| formula | symmetry | system | method | remark | result | experiment |
|---|---|---|---|---|---|---|
| InGa2P2As | Imm2 | under uniaxial strain of +1.2% in the [100] direction | GGA-PBEsol | - | volume 23 Å³/atom | - |
| Y2Sc5N7 | R-3m | +1% biaxial strain in the (0001) plane | PET-MAD-S 1.6 (machine-learned potential) | - | energy relative to the unstrained cell 3.093 meV/atom; mean in-plane stress, positive in tension 3.982 GPa | - |
| Ti3V3Al2C4 | P-3m1 | - | r²SCAN | - | density 4.709 g/cm³; mean distance to the nearest neighbour 2.169 Å; lattice constant a 2.989 Å; lattice constant c 18.15 Å; mean distance from the V site to its first shell of neighbours 2.058 Å | - |
| rock-salt CuO | - | at 4 GPa | PET-MAD-S 1.6 (machine-learned potential) | - | volume 9 Å³/atom | CuO (C2/c) at ambient pressure: volume 10.13 Å³/atom (diffraction) |
| GaBNSb | Pmm2 | - | r2SCAN+rVV10 | - | calculated band gap 0.0 eV | - |
| ordered W0.5Mo0.5Se2 | Pmma | ε_biax = +1% in the (100) plane | MACE-MPA-0+D3(BJ) (machine-learned potential) | - | energy relative to the unstrained cell 2.907 meV/atom; mean in-plane stress, positive in tension 2.232 GPa | - |
| BC8 Si | - | - | WC | without LO-TO splitting | highest zone-center phonon 455 cm-1 | Si (Fd-3m): highest zone-centre phonon 523 cm⁻¹ (298 K, Raman scattering) |
| PbZn2SSe2 | P-3m1 | - | GGA-PBE | - | volume 22 Å³/atom | - |
| Cs2AuPI6 | P4/mmm | - | GGA-PBEsol | - | formation energy -0.9 eV/atom | - |
| PtCo3V2Si2 | Pm | - | DFT-LDA | doubtful: it includes the strain energy of another functional's geometry | formation energy -0.4 eV/atom | - |
| zinc-blende TaC | - | - | optB86b-vdW | - | volume 14 Å³/atom | TaC (Fm-3m): volume 11.04 Å³/atom (diffraction) |
| MoSiC2 | P3m1 | - | PET-OMat-S (machine-learned potential) | without LO-TO splitting | highest zone-center phonon 783 cm-1 | - |
| VMnN | I41md | +3% uniaxial strain along [100] | GGA-PBE | doubtful | magnetic moment 0.3 μB/atom | - |
| MoIr | R-3m | - | GGA-PBEsol | - | density of states within about 0.2 eV of the Fermi level 0.832 states/eV per atom; mean Fermi velocity 6.180 10⁵ m/s | - |
| AgNO3 | R-3c | cell parameters taken from NaNO3 | DFT-LDA | - | calculated band gap 1.4 eV | - |
| FeCo2Ni | C2/m | under uniaxial strain of +1.5% in the [010] direction | DFT-LDA | - | magnetic moment 1.6 μB/atom | - |
| Ba3B2As4 | P212121 | +1% biaxial strain in the (010) plane | GGA-PBE | - | hole mass (harmonic mean over directions) 1.528 m_e | - |
| ZrPdSn | F-43m | +1.5% biaxial strain in the (111) plane | MACE-MPA-0 (machine-learned potential) | - | lowest optical phonon at the zone centre (negative if imaginary) 158.7 cm⁻¹ | - |
| CoNiSi2 | P2_1 | under uniaxial strain of +2% in the [001] direction | GGA-PBE | - | longest distance from Si to its first shell of neighbours 2.834 Å; mean transverse strain -0.641 % | - |
| MnPtTe2 | Imm2 | - | PET-OMat-S (machine-learned potential) | - | formation energy -0.2 eV/atom | - |
| CdHgS2 | P3m1 | -3.6% biaxial strain in the (10-10) plane | HSE06@PBE | - | calculated band gap 1.1 eV | - |
| MoRu3 | Imm2 | +0.75% uniaxial strain along [001] | GGA-PBEsol | - | longest distance from Ru to its first shell of neighbours 2.742 Å; mean transverse strain -0.191 % | - |
| NiFe | R-3m | - | GGA-PBE | - | density of states within about 0.2 eV of the Fermi level 0.898 states/eV per atom; mean Fermi velocity 3.466 10⁵ m/s; spin polarisation near the Fermi level -46.25 %; largest spin moment on one atom 2.417 μB | Fe0.5Ni0.5 (alloy, Fm-3m): ordered moment 2.54 μB (single crystal, for Fe, 300 K, disordered, neutron scattering) |
| RuNiAl2 | P4/mmm | +3% biaxial strain in the (001) plane, other dimensions held | PET-OMat-S (machine-learned potential) | without LO-TO splitting | highest zone-center phonon 376 cm-1 | - |
| GaSbSeTe2 | - | atomically thin sheet | MACE-MPA-0 (machine-learned potential) | without LO-TO splitting | highest zone-center phonon 233 cm-1 | - |
| W3MoSi8 | C2/m | at 2.5 GPa | GGA-PBE | - | density of states within about 0.4 eV of the Fermi level 0.130 states/eV per atom | - |
| MgGe2O5 | P-1 | - | LAK | - | calculated band gap 3.7 eV | - |
| AlBNP | Cm | - | GGA-PBEsol | - | density of states within about 0.2 eV of the Fermi level 0.129 states/eV per atom | - |
| SnPtTe4 | C2/m | - | GGA-PBE | - | density of states at the Fermi level 0.423 states/eV per atom | - |
| ZrNb4C2N3 | R3m | -0.8% biaxial strain in the (0001) plane | PET-MAD-S 1.6 (machine-learned potential) | - | volume 11 Å³/atom | - |
| Li3Zn | Fm-3m | - | GGA-PBE | - | density of states within about 0.2 eV of the Fermi level 0.463 states/eV per atom; mean Fermi velocity 7.388 10⁵ m/s | - |
| MgCrPBr | Pmm2 | +3% shear strain between [010] and [001] | r²SCAN | - | density of states within about 0.2 eV of the Fermi level 0.381 states/eV per atom; mean Fermi velocity 2.949 10⁵ m/s; spin polarisation near the Fermi level 100 %; largest spin moment on one atom 3.714 μB | - |